Computed values

Calculations on RuAl2 (space group Fddd) (-1% biaxial strain in the (100) plane) with MACE-MPA-0 (machine-learned potential) (remark: without LO-TO splitting) yield a highest Γ-point phonon frequency of 391 cm^-1. Calculations on tetragonal NbRh intermetallic (space group P4/mmm, #123) ([100]–[001] shear strain: +2.4%) with vdW-DF-cx (remark: without LO-TO splitting) yield a highest Γ-point phonon frequency of 224 cm^-1. With optB88-vdW, we obtain for hexagonal strontium lithium antimonide (SrLiSb) (space group P6̄m2, #187) (remark: without LO-TO splitting) a highest Γ-point phonon frequency of 380 cm^-1. With DFT (r2SCAN), we obtain for beta-carborundum (ε_biax = +1% in the (111) plane, all other strains zero) (remark: without LO-TO splitting) a highest Γ-point phonon frequency of 790 cm^-1. Experimentally, unstrained SiC (3C (zinc blende), F-43m) has a highest zone-centre phonon of 797.5 cm⁻¹ (292 K, FTIR reflectance).